Q: What does DFT-PBEsol give for Ti₃Zn₂Ga [Cmmm, orthorhombic]?
A: The near-Fermi-level density of states (DOS, window half-width ≈ 0.2 eV) is 0.923 states/eV per atom, the polycrystalline shear modulus in the Voigt-Reuss-Hill approximation is 53.80 GPa, the polycrystalline Young's modulus (Hill) is 141.3 GPa, the Poisson's ratio (Voigt–Reuss–Hill average) is 0.313, the vL (polycrystal) is 5.560 km/s and the polycrystalline shear wave velocity is 2.902 km/s.

Task: estimate the SevenNet-l3i5 (machine-learned potential) result for In3Ga3AlP7 [R3m].
Answer: polycrystalline shear modulus in the Voigt-Reuss-Hill approximation 35.13 GPa, polycrystalline Young's modulus (Hill) 88.31 GPa, stiffness matrix element C11 108.5 GPa, stiffness matrix element C12 34.44 GPa, stiffness matrix element C13 32.82 GPa and stiffness matrix element C33 129.4 GPa

Task: estimate the DFT-HSE06 result for Ag2ZnSiO4 [Pc] (+3% biaxial strain in the (001) plane).
Answer: volume per atom 13.5 A^3/atom
Experimentally, unstrained Ag2ZnSiO4 (Pc) has a volume of 12.98 Å³/atom (diffraction).

Task: estimate the DFT-PBEsol result for Zn5S4Te [Imm2].
Answer: directionally averaged hole effective mass (harmonic mean) 0.419 mₑ, polycrystalline shear modulus in the Voigt-Reuss-Hill approximation 32.02 GPa, polycrystalline Young's modulus (Hill) 83.48 GPa, max. Γ phonon freq. (computed cell) 329.5 cm^-1, Poisson's ratio (Voigt–Reuss–Hill average) 0.304 and vL (polycrystal) 4.934 km/s

Task: estimate the DFT-PBEsol result for Ca₂CdSi [Fm-3m, cubic].
Answer: volume per atom 24.0 A^3/atom

Q: What does DFT-r2SCAN give for SnPb₃CGe₃ [P3m1, trigonal]?
A: The formation energy per atom is 0.62 eV atom⁻¹.

Task: estimate the LC-ωPBE result for Sr2Al4Te5Se3 [P1].
Answer: computed band gap 7.10 eV

Task: estimate the r²SCAN+D4 result for CuPS₃ [P4₂/mnm, tetragonal] (+3.6% uniaxial strain along [001], other dimensions held).
Answer: total (electronic + ionic) dielectric constant 8.7

Task: estimate the LMBJ result for Hf₂SnGeO₈ [Cmm2, orthorhombic].
Answer: directionally averaged hole effective mass (harmonic mean) 2.190 mₑ

Task: estimate the SOGGA11-X result for YLu3O8 [Cm].
Answer: computed band gap 8.07 eV

Task: estimate the PBEsol+DMFT result for PdRuF6 [R-3] (+1% biaxial strain in the (0001) plane, other dimensions held).
Answer: largest paramagnetic-state d-shell local moment at long times 1.875 Bohr magnetons and max. instantaneous d moment 2.085 Bohr magnetons

Task: estimate the r²SCAN+rVV10 result for Cs₂KCuF₆ [Fm-3m, cubic].
Answer: total magnetic moment per atom 0.20 μB/atom

Q: What does optB88-vdW give for BeZnO₂ [I-42d, tetragonal] (+1.5% biaxial strain in the (100) plane)?
A: The computed band gap is 2.86 eV.

Q: What does DFT-PBEsol give for monoclinic Ga2S3 [Cc] (-1.5% uniaxial strain along [010])?
A: The min. optical phonon freq. at Γ (imag. as negative) is 66.98 cm^-1.

Q: What does LDA+U give for HfTiGe2O8 [I-4] (at 8 GPa)?
A: The computed minimum vertical band gap is 3.028 eV.

Task: estimate the PET-MAD-S 1.6+D3(BJ) (machine-learned potential) result for AlAsSiSe [P3m1, trigonal] (-1% uniaxial strain along [11-20]) (remark: without LO-TO splitting).
Answer: highest optical phonon frequency at Γ 494 cm^-1